Calculated properties

Within r2SCAN, the (11-21) surface of PuNiGa (space group P-62m) is found to have a r²SCAN adsorption energy of O of -1.96 eV, a r²SCAN adsorption energy of C of 2.36 eV and a r²SCAN adsorption energy difference ΔE_C* − ΔE_O* of 4.317 eV. Sr7Mg16HgO24 (space group Fmmm) (NM calculation) was studied in PBE0, where its computed band gap Eg equals 3.8 eV. Cs3GaO3 (space group C2/m) was studied in r2SCAN, where its mean atomic volume equals 23 Å^3/atom. HoZr2Pb (space group Cmcm) was studied in r2SCAN, where its density equals 8.87 g/cc, its ΔE vs. competing phases equals -18 meV per atom and its density of states at the Fermi energy equals 0.40 per eV per atom. Within r2SCAN, Cl(i) in ZnHf3N2 (space group P63/mmc) is found to have a V(host + one Cl atom) − V(host) of 0.4 Å³ and a net spin moment change of the simulation cell after inserting one chlorine atom of 0.00 Bohr magnetons. Within r²SCAN+rVV10, PbBi4S7 (space group Cm) is found to have a density of 6.78 g/cc, a ΔE vs. competing phases of 8 meV per atom and a cohesive energy per atom of 3.39 eV atom⁻¹. When PbBi4S7 (monoclinic) is measured, the density is 6.74 g/cm³ (single crystal, calculated from lattice parameters, composition approximate). Within r2SCAN, the (111) face of TaW2 (space group Fmmm) is found to have a surface energy per unit area of 3.6 J/m². Within r²SCAN+rVV10, Ca3In2Br8 (space group R-3m) is found to have a magnetization M of 0.0 μB per atom. KMo3Te3 (space group P63/m) was studied in r²SCAN+rVV10, where its mean atomic volume equals 26 Å^3/atom. The (001) face of Zr2TiRh3 (space group Immm) was studied in r2SCAN, where its surface energy per unit area equals 1.6 J/m². Sn(P) in In3GaP4 (space group P-43m) was studied in r²SCAN, against HSE06's band edges, where its defect donor level below the conduction band edge equals 1.44 eV, its acceptor transition level relative to the valence band maximum equals 0.61 eV and its deepest defect level measured from the nearest band edge equals 0.61 eV. Within r²SCAN+rVV10, the (110) surface of Ga4GeAs2S (space group I-42m) is found to have a surface energy per unit area of 0.8 J/m². Within r2SCAN, scheelite SrWO4 (space group I41/a) is found to have an energy to create one oxygen vacancy on a crystal facet of 5.35 eV. GeO (space group P212121) was studied in TASK, where its computed offset of the lowest direct gap above the band gap from the TASK meta-GGA equals 0.02 eV. Within r2SCAN, the (301) surface of FePd8 (space group I4/mmm) is found to have a surface energy per unit area of 1.6 J/m². alpha-Ag3VO4 was studied in r2SCAN (remark: no self-trapped carrier was found), where its self-trapping energy EST for electrons equals 0.00 eV. Within r2SCAN, the (21-31) face of Ag6TcF12 (space group R-3) is found to have an E_vac − EF of 6.5 eV. Within r2SCAN, BaCa(O2)2 (space group P-1) is found to have an enthalpy of formation of -2.1 eV atom⁻¹. Within r2SCAN, Ag2AlBSe4 (space group I-4) is found to have a density of 5.42 g/cc, a ΔE vs. competing phases of 38 meV per atom and a cohesive energy per atom of 3.63 eV atom⁻¹. Within HSE06, In2AlP3 (space group I-4m2) is found to have a computed lowest direct bandgap of 2.16 eV. Within r2SCAN, Nb5Mo3 (space group P4/mmm) is found to have a mean atomic volume of 17 Å^3/atom. Within r2SCAN, Ti2Si3 (space group Pmmn) is found to have a bulk modulus of 142 GPa. Within PBEsol, ThIrGa (space group P-62m) is found to have a bulk modulus of 146 GPa. Within r2SCAN, cubic BaZrO3 is found to have a computed lowest direct bandgap of 3.96 eV. In the lab, it shows a smallest direct gap of 4.89 eV (cubic perovskite, UV-visible transmittance). CaLa3AlS7 (space group P63) was studied in a calculation of effective masses (r²SCAN on HSE06's structure, without spin-orbit coupling), where its vertical energy spacing from the valence band edge to the next band below equals 0.00 eV. Within HSE06, Mg6TiO8 (space group Fm-3m) is found to have a minimum vertical separation between the two lowest conduction bands near the CBM (HSE06, up to 5 eV) of 0.00 eV. The (10-10) surface of BaPb3O4 (space group P-62c) was studied in r2SCAN, where its surface energy per unit area equals 0.4 J/m². Neutral V(Ga) in Mg2AgGa3 (space group Cmcm) was studied in r2SCAN, where its change in net spin moment caused by a single vacancy equals 0.00 Bohr magnetons. Within r2SCAN, KLu2CuS4 (space group Cmcm) is found to have a density of 5.57 g/cc, a ΔE vs. competing phases of -13 meV per atom and a cohesive energy per atom of 5.02 eV atom⁻¹. Within r²SCAN+rVV10, Ti4CoBi2 (space group I4/mcm) is found to have an elastic shear modulus of 58 GPa and a Young's modulus of elasticity of 144 GPa. Al4GeC4 (space group P63mc) was studied in r2SCAN, where its mean atomic volume equals 12 Å^3/atom. Cd4GeS6 (space group Cc) was studied in r²SCAN+rVV10, where its bulk modulus equals 44 GPa.